Calculated properties

According to DFT-r2SCAN, GaIn5Sb5As (Cm) has a ρ_calc of 5.567 g/cc, an avg. NN distance rNN of 2.734 angstrom, an a-axis length of 19.70 angstrom, a cell length b of 4.538 angstrom, a cell length c of 9.103 angstrom and an interaxial angle β in the conventional cell of 103.4 degrees.

At the DFT-PBE level, CuCo3 (Pm-3m) shows a ρ_calc of 8.860 g/cc, an avg. NN distance rNN of 2.516 angstrom, an a-axis length of 3.558 angstrom, a mean bond length at the Co site for 12-fold coordination of 2.516 angstrom and a mean bond length at the Cu site for 12-fold coordination of 2.516 angstrom.

At the DFT-PBEsol level, PbSnSr2O6 (Fm-3m) shows a ρ_calc of 7.001 g/cc, an avg. NN distance rNN of 2.214 angstrom, an a-axis length of 8.274 angstrom and a mean bond length at the Sr site for 12-fold coordination of 2.926 angstrom.

According to DFT-PBE, Zn8Se2Te5S (Pm) has a ρ_calc of 5.273 g/cc, an avg. NN distance rNN of 2.520 angstrom, an a-axis length of 7.310 angstrom, a cell length b of 4.227 angstrom, a cell length c of 13.99 angstrom and an interaxial angle β in the conventional cell of 100.1 degrees.

According to DFT-PBEsol, PbBa3S4O12 (Pm) has a ρ_calc of 4.949 g/cc, an avg. NN distance rNN of 1.764 angstrom, an a-axis length of 6.982 angstrom, a cell length b of 5.529 angstrom, a cell length c of 8.166 angstrom and an interaxial angle β in the conventional cell of 90.48 degrees.

At the DFT-PBEsol level, Co3Fe2MnP3 (Amm2) shows a ρ_calc of 7.584 g/cc, an avg. NN distance rNN of 2.198 angstrom, an a-axis length of 3.407 angstrom, a cell length b of 9.883 angstrom, a cell length c of 5.676 angstrom and a mean bond length at the Mn site for 11-fold coordination of 2.527 angstrom.

According to DFT-r2SCAN, Ca6Ag6SbAsP4 (P-6) has a ρ_calc of 5.304 g/cc, an avg. NN distance rNN of 2.793 angstrom, an a-axis length of 7.160 angstrom, a cell length c of 8.521 angstrom, a mean bond length at the As site for 9-fold coordination of 2.969 angstrom and a mean bond length at the Sb site for 9-fold coordination of 3.028 angstrom.

According to DFT-PBEsol, Sn2Si3CGe4 (Cm) has a ρ_calc of 4.950 g/cc, an avg. NN distance rNN of 2.268 angstrom, an a-axis length of 20.43 angstrom, a cell length b of 3.845 angstrom, a cell length c of 5.517 angstrom and an interaxial angle β in the conventional cell of 105.0 degrees.

According to DFT-PBEsol, zinc-blende GaSb (F-43m) (remark: doubtful) has a ρ_calc of 5.567 g/cc. Measurements on it find a density of 5.6137 g/cm³ (single crystal, 298 K).

According to DFT-PBE, Cd2V2O7 (C2/m) has a ρ_calc of 4.525 g/cc, an avg. NN distance rNN of 1.816 angstrom, an a-axis length of 7.154 angstrom, a cell length b of 9.173 angstrom, a cell length c of 5.053 angstrom and a mean bond length at the Cd site for 6-fold coordination of 2.339 angstrom. Measurements on Cd2V2O7 (C2/m) find a = 7.079, c = 4.976 Å (powder X-ray diffraction, on the paper's own axes).

According to DFT-PBEsol, Y2ScAlGa4N8 (C2/m) has a ρ_calc of 6.100 g/cc, an avg. NN distance rNN of 2.110 angstrom, an a-axis length of 20.20 angstrom, a cell length b of 3.106 angstrom, a cell length c of 5.615 angstrom and an interaxial angle β in the conventional cell of 98.08 degrees.

According to DFT-r2SCAN, Sn7GeSi4C4 (Cm) has a ρ_calc of 5.967 g/cc, an avg. NN distance rNN of 2.214 angstrom, an a-axis length of 10.50 angstrom, a cell length b of 6.281 angstrom, a cell length c of 8.978 angstrom and an interaxial angle β in the conventional cell of 90.47 degrees.

At the DFT-PBE level, ScTaPb4 (F222) shows a ρ_calc of 11.63 g/cc, an avg. NN distance rNN of 3.021 angstrom, an a-axis length of 6.017 angstrom, a cell length b of 9.922 angstrom, a cell length c of 10.09 angstrom and a mean bond length at the Pb site for 10-fold coordination of 3.265 angstrom.

According to DFT-PBE, ordered Hf0.25Ti0.75O2 (Immm) has a ρ_calc of 5.569 g/cc, an avg. NN distance rNN of 1.975 angstrom, an a-axis length of 6.075 angstrom, a cell length b of 6.622 angstrom, a cell length c of 6.672 angstrom and a mean bond length at the Ti site for 6-fold coordination of 1.986 angstrom.

At the DFT-PBE level, Cs2TeSe2 (Cmc21) shows a ρ_calc of 4.420 g/cc, an avg. NN distance rNN of 3.037 angstrom, an a-axis length of 8.220 angstrom, a cell length b of 11.89 angstrom, a cell length c of 8.475 angstrom and an average nearest-neighbor distance for tellurium atoms of 2.595 angstrom.

According to DFT-PBE, Al3GaIn2P3N3 (Cm) has a ρ_calc of 4.234 g/cc, an avg. NN distance rNN of 2.086 angstrom, an a-axis length of 6.407 angstrom, a cell length b of 10.86 angstrom, a cell length c of 5.810 angstrom and an interaxial angle β in the conventional cell of 90.42 degrees.

At the DFT-PBEsol level, Al3P2As (Cm) shows a ρ_calc of 2.830 g/cc, an avg. NN distance rNN of 2.385 angstrom, an a-axis length of 14.53 angstrom, a cell length b of 3.916 angstrom, a cell length c of 9.337 angstrom and an interaxial angle β in the conventional cell of 105.7 degrees.

At the DFT-PBEsol level, LiY3S3Te2 (P-62m) shows a ρ_calc of 3.073 g/cc, an avg. NN distance rNN of 2.539 angstrom, an a-axis length of 9.554 angstrom, a cell length c of 4.272 angstrom and a mean bond length at the Te site for 3-fold coordination of 2.962 angstrom.

At the DFT-PBE level, HfSiSn2O8 (Immm) shows a ρ_calc of 6.880 g/cc, an avg. NN distance rNN of 1.928 angstrom, an a-axis length of 6.206 angstrom, a cell length b of 6.617 angstrom, a cell length c of 6.724 angstrom and a mean bond length at the Hf site for 6-fold coordination of 2.082 angstrom.

At the DFT-PBEsol level, ZnCo3Fe2O8 (Imm2) shows a ρ_calc of 6.173 g/cc, an avg. NN distance rNN of 1.906 angstrom, an a-axis length of 5.597 angstrom, a cell length b of 5.720 angstrom, a cell length c of 8.098 angstrom and a mean bond length at the Fe site for 4-fold coordination of 1.912 angstrom.

According to DFT-PBEsol, ordered EuSe0.5S0.5 (P4/mmm) has a ρ_calc of 6.907 g/cc, an avg. NN distance rNN of 2.921 angstrom, a mean bond length at the S site for 6-fold coordination of 2.922 angstrom and a mean bond length at the Se site for 6-fold coordination of 2.922 angstrom.

At the DFT-r2SCAN level, Pb2Li6NaKO8 (P1) shows a ρ_calc of 4.992 g/cc, an avg. NN distance rNN of 2.017 angstrom, an a-axis length of 5.840 angstrom, a cell length b of 5.970 angstrom, a cell length c of 6.783 angstrom and an average nearest-neighbor distance for potassium atoms of 2.536 angstrom.

At the PBE+D3(BJ) level, In3AlGa2Se6 (Cm) shows a ρ_calc of 5.625 g/cc, an avg. NN distance rNN of 2.568 angstrom, an a-axis length of 11.25 angstrom, a cell length b of 3.960 angstrom, a cell length c of 13.90 angstrom and an interaxial angle β in the conventional cell of 110.1 degrees.

At the DFT-PBE level, Ag4GeCS6 (Cm) shows a ρ_calc of 4.042 g/cc, an avg. NN distance rNN of 2.134 angstrom, an a-axis length of 7.005 angstrom, a cell length b of 11.81 angstrom, a cell length c of 7.047 angstrom and an interaxial angle β in the conventional cell of 93.54 degrees.

According to DFT-r2SCAN, AlB3N2AsP (Cm) has a ρ_calc of 2.720 g/cc, an avg. NN distance rNN of 1.723 angstrom, an a-axis length of 16.46 angstrom, a cell length b of 3.032 angstrom, a cell length c of 4.952 angstrom and an interaxial angle β in the conventional cell of 107.3 degrees.

According to DFT-r2SCAN, Sr2AlGaGe2 (Pmm2) has a ρ_calc of 4.588 g/cc and an avg. NN distance rNN of 2.784 angstrom.

According to DFT-r2SCAN, LuYO3 (Cm) has a ρ_calc of 7.747 g/cc, an avg. NN distance rNN of 2.198 angstrom, an a-axis length of 12.96 angstrom, a cell length b of 3.440 angstrom, a cell length c of 6.718 angstrom and an interaxial angle β in the conventional cell of 116.8 degrees.

At the DFT-PBE level, ZnMgHg2Cd6Te10 (Pm) shows a ρ_calc of 5.713 g/cc, an avg. NN distance rNN of 2.824 angstrom, an a-axis length of 8.052 angstrom, a cell length b of 4.653 angstrom, a cell length c of 19.13 angstrom and an interaxial angle β in the conventional cell of 98.07 degrees.

At the r2SCAN+D3(BJ) level, InBi2SbS6 (Cm) shows a ρ_calc of 5.683 g/cc, an avg. NN distance rNN of 2.551 angstrom, an a-axis length of 14.48 angstrom, a cell length b of 3.797 angstrom, a cell length c of 9.042 angstrom and an interaxial angle β in the conventional cell of 95.19 degrees.

At the DFT-PBE level, L10 AgAu (P4/mmm) shows a ρ_calc of 14.13 g/cc, an avg. NN distance rNN of 2.921 angstrom, a mean bond length at the Au site for 12-fold coordination of 2.937 angstrom and a mean bond length at the Ag site for 12-fold coordination of 2.937 angstrom.

At the DFT-PBE level, iron pyrite (FeS2) shows a ρ_calc of 5.011 g/cc, an avg. NN distance rNN of 2.219 angstrom, an a-axis length of 5.418 angstrom and a mean bond length at the S site for 4-fold coordination of 2.245 angstrom. Measurements on FeS2 (Pa-3) find a density of 5 g/cm³ (298 K) and a = 5.408 Å (pyrite).

At the DFT-PBEsol level, Si2CO6 (C222) shows a ρ_calc of 2.617 g/cc, an avg. NN distance rNN of 1.479 angstrom, an a-axis length of 4.890 angstrom, a cell length b of 8.119 angstrom, a cell length c of 5.249 angstrom and a mean bond length at the C site for 4-fold coordination of 1.375 angstrom.